| Crystal | Space group | measured | Method | Remark | Result |
|---|---|---|---|---|---|
| orthorhombic InAsSe | Pnma | - | hybrid DFT (HSE06) | - | calculated min. direct gap 1.29 eV |
| rhombohedral Ho₃RhO₆ | R-3 | - | hybrid DFT (HSE06) | 4f levels left out | calculated min. direct gap 3.86 eV |
| CsAgCO3 | Ibca | - | hybrid DFT (HSE06) | - | calculated min. direct gap 4.03 eV; calculated E_gap with SO coupling 4.02 eV |
| rhombohedral Pb₄SnTeS₄ | R3m | - | HSE06+D3 | - | calculated min. direct gap 0.45 eV; calculated E_gap with SO coupling 0.00 eV; crystal density 7.63 g/cm3; ΔE vs. competing phases 38 meV per atom |
| monoclinic CdZn₂Te₃ | Cc | - | hybrid DFT (HSE06) | - | calculated min. direct gap 1.94 eV; calculated E_gap with SO coupling 1.63 eV |
| cubic Sr₆HfO₈ | Fm-3m | - | hybrid DFT (HSE06) | - | calculated min. direct gap 5.14 eV; crystal density 5.33 g/cm3; ΔE vs. competing phases 11 meV per atom |
| Ag2ZnSiTe4 | I-4 | - | hybrid DFT (HSE06) | - | calculated min. direct gap 1.56 eV; calculated E_gap with SO coupling 1.34 eV |
| monoclinic LaSiTe₃ | P2₁/c | - | hybrid DFT (HSE06) | - | calculated min. direct gap 2.23 eV; calculated E_gap with SO coupling 1.79 eV |
| tetragonal Ag₂InGaSe₄ | I-4 | AgGa0.5In0.5Se2 (alloy, I-42d): band gap = 1.4 eV (optical transmission edge) | HSE06+D3 | - | calculated min. direct gap 1.26 eV; calculated E_gap with SO coupling 1.20 eV; crystal density 5.85 g/cm3; ΔE vs. competing phases 1 meV per atom |
| wolframite nickel(II) tungstate | - | band gap = 2.97 eV (wolframite); NiWO4 (P2/c): smallest direct gap = 3.0 eV (nanostructure, UV-Vis-NIR absorbance) | hybrid DFT (HSE06) | - | calculated min. direct gap 4.02 eV; calculated E_gap with SO coupling 3.89 eV |
| monoclinic zinc molybdate (ZnMoO₄) | P2/c | band gap = 3.22 eV (wolframite) | hybrid DFT (HSE06) | - | calculated min. direct gap 3.57 eV |
| rhombohedral HoSbTe₃ | R-3m | - | hybrid DFT (HSE06) | 4f levels left out | calculated min. direct gap 1.08 eV; calculated E_gap with SO coupling 0.61 eV |
| triclinic Ba₅Ti₂N₆ | P-1 | - | hybrid DFT (HSE06) | - | calculated min. direct gap 2.49 eV; calculated E_gap with SO coupling 2.41 eV; crystal density 5.54 g/cm3; ΔE vs. competing phases -38 meV per atom |
| triclinic Ba₂Sb₂O₇ | P-1 | - | hybrid DFT (HSE06) | - | calculated min. direct gap 3.50 eV |
| monoclinic BaSm₂Mo₄O₁₆ | C2/c | - | hybrid DFT (HSE06) | 4f levels left out | calculated min. direct gap 4.81 eV |
| AgFeMo2O8 | C2/c | - | r²SCAN+rVV10 | - | calculated min. direct gap 1.30 eV |
| defect chalcopyrite zinc indium telluride | - | smallest direct gap = 1.87 eV (reflectivity) | hybrid DFT (HSE06) | - | calculated min. direct gap 1.69 eV |
| tetragonal ZnBe₃O₄ | I-42m | - | hybrid DFT (HSE06) | - | calculated min. direct gap 6.37 eV |
| defect chalcopyrite CdGa2Te4 | I-4 | density = 5.77 g/cm³ (defect chalcopyrite) | r²SCANh | - | calculated min. direct gap 2.11 eV; calculated E_gap with SO coupling 1.81 eV; crystal density 5.53 g/cm3 |
| cubic bismuth silicon oxide (Bi₁₂SiO₂₀) | I23 | optical gap = 3.25 eV (at an unstated temperature, by spectroscopic ellipsometry, on a single crystal) | hybrid DFT (HSE06) | - | calculated min. direct gap 3.92 eV; calculated E_gap with SO coupling 3.24 eV |
| monoclinic Cu₂ZnGeTe₂S₂ | C2 | - | hybrid DFT (HSE06) | - | calculated min. direct gap 1.10 eV; calculated E_gap with SO coupling 1.00 eV; crystal density 5.31 g/cm3; ΔE vs. competing phases 46 meV per atom |
| tetragonal AgIn₃As₂Se₂ | P-4m2 | - | hybrid DFT (HSE06) | - | calculated min. direct gap 0.47 eV; crystal density 5.56 g/cm3; ΔE vs. competing phases 8 meV per atom |
| α-MoO3 | Pnma | MoO3 (orthorhombic alpha-MoO3, Pnma): smallest direct gap = 3.2 eV (nanostructure, diffuse reflectance spectroscopy) | hybrid DFT (HSE06) | - | calculated min. direct gap 4.27 eV |
| orthorhombic nickel(II) arsenate | - | - | DFT (r2SCAN) | - | calculated min. direct gap 2.57 eV |